Calculations on MoPdPt (Cmmm) (1 + 1 superlattice) with hybrid DFT (HSE06) yield a DOS within ~0.4 eV of EF of 0.563 states/eV per atom, a Voigt–Reuss–Hill shear modulus of 113.8 GPa, a polycrystalline Young's modulus (Hill) of 296.4 GPa, a VRH Poisson's ratio of 0.302, a polycrystalline longitudinal sound velocity of 5.213 km s⁻¹ and an isotropic aggregate VS of 2.774 km s⁻¹.

Calculations on Co4 Ir2 Mo1 W1 (Cm) (2:2 superlattice) with MACE-MPA-0 (machine-learned potential) yield a K0 of 286 GPa.

Calculations on Ag1 Ni1 (Cmmm) with DFT (LDA) yield a total magnetic moment per atom of 0.18 μB per atom.

With hybrid DFT (HSE06), we obtain for Ga1 In1 P2 (P3m1) (2:2 superlattice) an average volume per atom of 22.9 Å^3/atom.

Calculations on Pb3SnSe2S2 (Pmm2) (2 + 2 superlattice) with WC yield an average volume per atom of 27.1 Å^3/atom.

Calculations on As1 Ba1 Ca1 Cu2 Sb1 (Pmma) (1:1 superlattice) with PET-OMat-S (machine-learned potential) yield a K0 of 50 GPa.

With MS-PBEl, we obtain for Fe4Ni2AlGa (P-4m2) (1 + 1 superlattice) a total magnetic moment per atom of 1.25 μB per atom.

Calculations on Cu2 Nb1 Ti3 (P4/mmm) with PET-OMat-S (machine-learned potential) yield a ΔEf of -0.03 eV per atom.

With RPA@r2SCAN, we obtain for C2 Mg1 N4 Zn1 (R-3m) (1:1 superlattice) a ΔEf of -0.34 eV per atom.

Calculations on Au1 C4 Cu1 Rb2 (P4/mmm) (3:3 superlattice) with hybrid DFT (HSE06) yield a calculated band gap of 2.94 eV.

With DFT-PBEsol, we obtain for Co2 Ir1 Pt1 Zr8 (P4212) (2:2 superlattice) a DOS within ~0.4 eV of EF of 1.237 states/eV per atom.

With DFT-PBEsol, we obtain for ScNbC2 (P63/mmc) a DOS within ~0.4 eV of EF of 0.258 states/eV per atom.

With hybrid DFT (HSE06), we obtain for In1 Pb1 Pt10 (Pmmm) (remark: doubtful: it includes the strain energy of another functional's geometry) a ΔEf of -0.23 eV per atom.

Calculations on a sheet of Bi2 Po3 (parallel-stacked bilayer, Po on top of Po) with rev-vdW-DF2 yield an electron affinity of 4.69 eV.

Calculations on D022 TiAl3 (I4/mmm) with SCAN yield a DOS within ~0.4 eV of EF of 0.439 states/eV per atom.

Calculations on Cr4 In1 (I4/m) with DFT (LDA) (remark: not the ground state; doubtful) yield an average volume per atom of 12.4 Å^3/atom.

With GFN1-xTB (tight binding), we obtain for As1 In2 P1 (P4/mmm) (1:1 superlattice) a K0 of 96 GPa.

Calculations on ScAu (Pmma) with hybrid DFT (HSE06) yield a ΔEf of -0.86 eV per atom. As measured, ScAu (Pm-3m) has a formation enthalpy of -152 kJ/mol.

Calculations on Ga2 S2 Se2 Zn1 (P-42m) (2:2 superlattice) with DFT-PBEsol yield an average volume per atom of 21.8 Å^3/atom.

Calculations on Ag1 Cu1 Pd3 Sb1 (Pmmm) (1:1 superlattice) with r2SCAN+SOC yield a DOS within ~0.4 eV of EF of 0.380 states/eV per atom.

Calculations on Al2 S1 Se1 Te1 (Cc) with DFT-PBEsol yield a ΔEf of -0.72 eV per atom.

With PET-OMat-S (machine-learned potential), we obtain for C1 Mo1 N1 Nb1 (P-6m2) (4:4 superlattice) a ΔEf of -0.46 eV per atom.

Calculations on Cd2 Ni2 Pt2 Ti1 Zr1 (P-4m2) (1:1 superlattice) with DFT-PBEsol yield an average volume per atom of 15.5 Å^3/atom.

With DFT-PBEsol, we obtain for Hf1 N1 Ti1 Zr1 (Cm) (2:2 superlattice) a calculated band gap of 0.00 eV.